WSi₃O₈ (space group C2/m) | PBE | bulk modulus K 263 GPa
Y₃GaSc₂N₆ (space group Cm) | PET-MAD-S 1.6+D3(BJ) (machine-learned potential) | bulk modulus K 151 GPa
HgCdSe₂ (space group R3m) | PBE | bulk modulus K 44 GPa
Zr₃Sr₅Si₈ (space group C2) | SevenNet-0 (machine-learned potential) | bulk modulus K 55 GPa
fcc nickel, started as fcc | LDA | bulk modulus K 259 GPa [lab value: bulk modulus = 186 GPa]
HfTiMg₂O₆ (space group R3) | SevenNet-l3i5+D3(BJ) (machine-learned potential) | bulk modulus K 157 GPa
Co₄TiSc (space group F4̄3m) | SevenNet-0 (machine-learned potential) | bulk modulus K 162 GPa
PtIn (space group Pm3̄m) | PET-OMat-S (machine-learned potential) | bulk modulus K 132 GPa
MgSiNSb (space group P3m1) | RPBE | bulk modulus K 53 GPa
Ge₂Si (space group Pmn2₁) | GFN1-xTB (tight binding) | bulk modulus K 74 GPa
SnPbZrBa₃O₉ (space group Amm2) | SevenNet-l3i5 (machine-learned potential) | bulk modulus K 130 GPa
Nb₇TaC₈ (space group Fmm2) | MACE-MPA-0 (machine-learned potential) | bulk modulus K 330 GPa
In2Al2As3Bi (space group Pm) | PBEsol | bulk modulus K 55 GPa
Al₂Ga₄P₅Sb (space group Pm) | GFN1-xTB (tight binding) | bulk modulus K 69 GPa
CaCd2ZnO4 (space group Amm2) | MACE-MPA-0 (machine-learned potential) | bulk modulus K 86 GPa
ZrCrCN (space group P4/mmm) | MACE-MPA-0 (machine-learned potential) | bulk modulus K 222 GPa
auricupride (Cu₃Au) | PBE | bulk modulus K 141 GPa [lab value: bulk modulus = 152 GPa]
SnSiGe₂ (space group P4̄m2) | PBEsol | bulk modulus K 64 GPa
CoAg3Cu2 (space group P4mm) | EAM (force field) | bulk modulus K 119 GPa
Ni₂InSb (space group P6̄m2) | SevenNet-0 (machine-learned potential) | bulk modulus K 111 GPa
zinc blende gallium(III) antimonide (space group F4̄3m) | PBE | bulk modulus K 44 GPa [lab value: bulk modulus = 55 GPa (cubic)]
Mo₃Ti₃C₂P₄ (space group P3̄m1) | PBEsol | bulk modulus K 214 GPa
Ca2BrI3 (space group P3m1) | PBE+D3(BJ) | bulk modulus K 14 GPa
TiCrHfN₃ (space group P3m1) | MACE-MPA-0 (machine-learned potential) (remark: not the ground state) | bulk modulus K 245 GPa
NiZr₃Si₄ (space group Pm) | MACE-MPA-0 (machine-learned potential) | bulk modulus K 125 GPa
MoTiN₂ (space group C2/m) | PBEsol | bulk modulus K 335 GPa
Al₄P₃N (space group P4̄3m) | PBE | bulk modulus K 97 GPa
MoVC (space group I4̄m2) | PET-OMat-S (machine-learned potential) | bulk modulus K 214 GPa
In₂CdPdLi₄ (space group R3m) | PET-OMAD-S (machine-learned potential) | bulk modulus K 52 GPa
NiCoIrW (space group Pmmm) | SevenNet-l3i5 (machine-learned potential) | bulk modulus K 275 GPa
PbSi₅Ge₆ (space group C2) | GFN1-xTB (tight binding) | bulk modulus K 70 GPa
CuPt-ordered AlGaAs₂ (space group R3m) | r2SCAN | bulk modulus K 74 GPa